Calculated properties

MACE-MPA-0 (machine-learned potential) run on NbPt (P2/m) (remark: without LO-TO splitting) finished: highest zone-center phonon frequency = 206 cm⁻¹
DFT (PBEsol) run on Hf3Ti3CN2 (P31m) (remark: without LO-TO splitting) finished: highest zone-center phonon frequency = 624 cm⁻¹
PET-OMat-S (machine-learned potential) run on Rh6Pt (C2/m) (remark: without LO-TO splitting) finished: highest zone-center phonon frequency = 205 cm⁻¹
PET-OMat-S (machine-learned potential) run on Ba2PtNiO6 (Fm-3m) (remark: without LO-TO splitting) finished: highest zone-center phonon frequency = 647 cm⁻¹
r2SCAN meta-GGA run on ZnSe (P63mc) (remark: without LO-TO splitting) finished: highest zone-center phonon frequency = 247 cm⁻¹ [measured: ZnSe (zincblende, F-43m): highest zone-centre phonon = 207 cm⁻¹ (Raman scattering)]
MACE-MPA-0 (machine-learned potential) run on CoAl2Si2 (C2/m) (remark: without LO-TO splitting) finished: highest zone-center phonon frequency = 351 cm⁻¹
PET-OMat-S (machine-learned potential) run on cubic Laves phase PuRh2 (remark: without LO-TO splitting) finished: highest zone-center phonon frequency = 278 cm⁻¹
DFT (PBEsol) run on IrPtNi2Al4 (I4mm) (remark: without LO-TO splitting) finished: highest zone-center phonon frequency = 362 cm⁻¹
PET-OMat-S+D3(BJ) (machine-learned potential) run on CdMg2Zn2SeTe4 (Cm) (remark: without LO-TO splitting) finished: highest zone-center phonon frequency = 302 cm⁻¹
DFT (PBEsol) run on AuCu4Ni2 (P-1) (remark: without LO-TO splitting) finished: highest zone-center phonon frequency = 242 cm⁻¹
SevenNet-l3i5 (machine-learned potential) run on Zr4C2SbS (P-6m2) (remark: without LO-TO splitting) finished: highest zone-center phonon frequency = 539 cm⁻¹
PET-MAD-S 1.6 (machine-learned potential) run on In5BSb6 (C222) (remark: without LO-TO splitting) finished: highest zone-center phonon frequency = 460 cm⁻¹
PET-MAD-S 1.6 (machine-learned potential) run on Ca2CdAuZn4 (Pm) (remark: without LO-TO splitting) finished: highest zone-center phonon frequency = 206 cm⁻¹
Stillinger-Weber (force field) run on Cd6S5Se (R3m) (remark: without LO-TO splitting) finished: highest zone-center phonon frequency = 379 cm⁻¹
SevenNet-l3i5 (machine-learned potential) run on BaV2HfO6 (P4/mmm) (remark: without LO-TO splitting) finished: highest zone-center phonon frequency = 812 cm⁻¹
PET-OMat-S (machine-learned potential) run on La2YNi9 (R-3m) (remark: without LO-TO splitting) finished: highest zone-center phonon frequency = 295 cm⁻¹